CaYLi2Pb2 in P-3m1, on the lattice of CaYLi2Sn2; DFT (r2SCAN); density of states within about 0.2 eV of the Fermi energy 0.427 states/eV per atom
MgLa₂SnO₆ in R-3, rhombohedral; WC; E_form -2.99 eV/atom
SbSe in Imm2, -4.5% biaxial strain in the (010) plane; HSE06+D3(BJ) (remark: doubtful: the k-mesh, or the interpolation on it, may be too coarse); density of states within about 0.2 eV of the Fermi energy 0.045 states/eV per atom
V₅Te₄ in I4/m, tetragonal, at 6 GPa; DFT (r2SCAN) (remark: doubtful: the run may have ended in a false, metastable or unconverged electronic or spin state); unit-cell edge length a 9.429 Å; unit-cell edge length c 3.891 Å; mass density 7.346 g cm⁻³; mean nearest-neighbour distance 2.617 Å; minimum first-shell coordination distance d_min of V 2.502 Å; longest V–neighbour distance in the first coordination sphere 2.778 Å
SnBrI in Pnma, orthorhombic; optB88-vdW (remark: doubtful); electron effective mass 0.44 m0
C₁₀H₉NO₂ in P2₁, monoclinic, at 1 GPa; HISS; calculated energy band gap 4.15 eV
BaYO₆I in P312, trigonal; DFT (r2SCAN); lowest ω_opt(Γ) (< 0 if imaginary) 54.53 1/cm
Pb₂HgSTe₂ in I4/mmm, tetragonal; AM05 (remark: doubtful: it includes the strain energy of another functional's geometry); E_form -0.25 eV/atom
cubic zirconia in Fm-3m, cubic; HSE06+BSE; refractive index at 589 nm including excitonic effects 2.366 [measured: refractive index = 2.18 (cubic, at 589 nm, cubic zirconia)]
Cd₂SnGeSb₄ in Ama2, orthorhombic; hybrid DFT (HSE06); calculated energy band gap 0.00 eV
Ta₄N₅ in I4/m, tetragonal, -3% biaxial strain parallel to (100); DFT (r2SCAN); unit-cell edge length c 4.144 Å; mass density 13.60 g cm⁻³; mean nearest-neighbour distance 2.067 Å; minimum first-shell coordination distance d_min of Ta 2.042 Å; longest Ta–neighbour distance in the first coordination sphere 2.242 Å; out-of-plane strain ε⊥ for the (100) orientation 2.023 % [measured: unstrained Ta4N5 (I4/m): a = 6.835, c = 4.272 Å]
TiGe₂O₆ in P-31m, trigonal; TPSS; electron effective mass 1.22 m0
Zr₆C₃N in C2, monoclinic; DFT (r2SCAN); volume 15.5 Å³/atom
HfNbO₄ in P-42₁m, tetragonal; PET-OMat-S (machine-learned potential); volume 12.6 Å³/atom
Np in Im-3m; BEEF-vdW; calculated energy band gap 0.00 eV [measured: Np (phase not stated): band gap = 0 eV (metallic, no gap)]
K₃O₄F in I4/mmm, tetragonal; v2-sregTM; density of states within about 0.2 eV of the Fermi energy 1.272 states/eV per atom
Cu3Co4Ni5 in Pmm2; LAK; density of states within about 0.4 eV of the Fermi energy 0.796 states/eV per atom; spin polarization near the Fermi level -67.70 %; largest atomic spin magnetic moment 2.075 μ_B
Ti₃Co₂Cu₂ in I4/mmm, tetragonal, at 3 GPa; AM05; density of states within about 0.2 eV of the Fermi energy 0.875 states/eV per atom; spin polarization near the Fermi level -25.21 %; largest atomic spin magnetic moment 0.290 μ_B
In₃AlP₂Sb₂ in Amm2, orthorhombic, under uniaxial strain of +1% in the [100] direction; DFT (PBEsol); E_strained − E_unstrained 0.632 meV atom⁻¹; uniaxial tensile stress (negative in compression) 0.688 GPa
K₂Au₄AsP in P1, triclinic; hybrid DFT (HSE06) (remark: doubtful: it includes the strain energy of another functional's geometry); energy relative to the I-4 ordering 1.646 meV atom⁻¹
HfSi₂ (hafnium disilicide) in P6₂22, hexagonal; hybrid DFT (HSE06); calculated energy band gap 0.00 eV [measured: HfSi2 (Cmcm): band gap = 0 eV (metallic, no gap)]
Te₂I (ditellurium iodide) in C2/m, monoclinic; r²SCAN+D3(BJ); electron effective mass 0.28 m0
Cr₃Ge in Pm-3n, cubic, -4.5% biaxial strain parallel to (111); LAK (remark: doubtful: the average over energy may be far from the value at the Fermi level itself, and can even change the other way); density of states within about 0.2 eV of the Fermi energy 0.705 states/eV per atom
cadmium germanium phosphide chalcopyrite; SCAN0; calculated energy band gap 2.63 eV [measured: band gap = 1.72 eV (chalcopyrite)]